DFT results

Ni3B in I-4
functional: r2SCAN
volume per atom: 9 Å³ per atom
lab value: Ni3B (Pnma): volume 9.48 Å³/atom (293 K, diffraction)

orthorhombic calcium monosilicide in Pnma, orthorhombic
functional: r2SCAN
magnetic moment per atom: 0.0 μB/atom